Calculated properties

| compound | symmetry | case | theory | remark | result | experiment |
|---|---|---|---|---|---|---|
| WSiC2 | Pmn21 | +0.75% biaxial strain in the (010) plane | PBEsol | - | longest C bond length in the first coordination shell 2.115 Å; out-of-plane strain ε⊥ for the (010) orientation -0.674 % | - |
| InGaAl2O6 | Cm, No. 8 | (010) biaxial strain, ε = -0.75% | LDA | - | mean atomic volume 10 Å³ per atom | - |
| Al4PAs2Sb | Pm, No. 6 | - | GFN1-xTB (tight binding) | without LO-TO splitting | highest optical phonon frequency at Γ 414 cm^-1 | - |
| cubic Laves phase ZrZn2 | - | pressure: 6 GPa | LDA | - | calculated energy band gap 0.0 eV | ZrZn2 (cubic Laves, MgCu2 type, Fd-3m) at ambient pressure: band gap 0 eV (a metal, no gap) |
| MgZnCr2O8 | P2, No. 3 | - | PBE | - | density ρ 4.293 g/cm³; average nearest-neighbor distance 1.768 Å; cell parameter a 4.632 Å; lattice constant b 5.678 Å; lattice constant c 4.731 Å; cell angle beta (conventional cell) 90.68 degrees | - |
| In2GaAlN4 | P3m1 | +1.6% biaxial strain in the (0001) plane | MACE-MPA-0 (machine-learned potential) | - | strain energy per atom 5.094 meV/atom; direction-averaged in-plane stress σip (positive for tension) 3.702 GPa | - |
| ScB12 | Fm-3m | - | PBEsol | - | mean atomic volume 8 Å³ per atom | volume 7.80 Å³/atom (diffraction) |
| calcium iridate | Cmcm, No. 63 | (001) biaxial strain, ε = -1% | RPBE | - | calculated energy band gap 0.0 eV | unstrained CaIrO3 (post-perovskite, Cmcm): band gap 0.34 eV (resistivity) |
| K2NaCl3 | P-3m1, No. 164 | (0001) biaxial strain, ε = -2.4% | PBE | - | static εr 6 | - |
| Bi2Te2S | - | 2D form | PBEsol | - | valence band maximum below the vacuum level 5.4 eV | - |
| MgHgSeTe | P3m1, No. 156 | - | r²SCAN | - | bulk modulus K 42 GPa | - |
| GaAl2N3 | P3m1, No. 156 | -3% (0001) biaxial strain, out-of-plane dimension fixed | GLLB-SC | - | hole effective mass mh* harmonically averaged over directions 0.707 m0 | - |
| Zn2SiO4 | I-42d | +1.5% biaxial strain in the (001) plane, other dimensions held | PBE | - | electron band mass 0.32 m0 | - |
| cubic perovskite CaVO3 | - | - | vdW-DF | - | mean atomic volume 11 Å³ per atom | - |
| KLaCr2O6 | P4/mmm, No. 123 | - | PBE | - | total magnetic moment per atom 0.4 Bohr magnetons per atom | - |
| wurtzite CdS | P63mc | -2.4% biaxial strain in the (0001) plane | GLLB-SC | - | calculated energy band gap 2.3 eV | unstrained CdS (P63mc): band gap 2.4 eV (bulk) |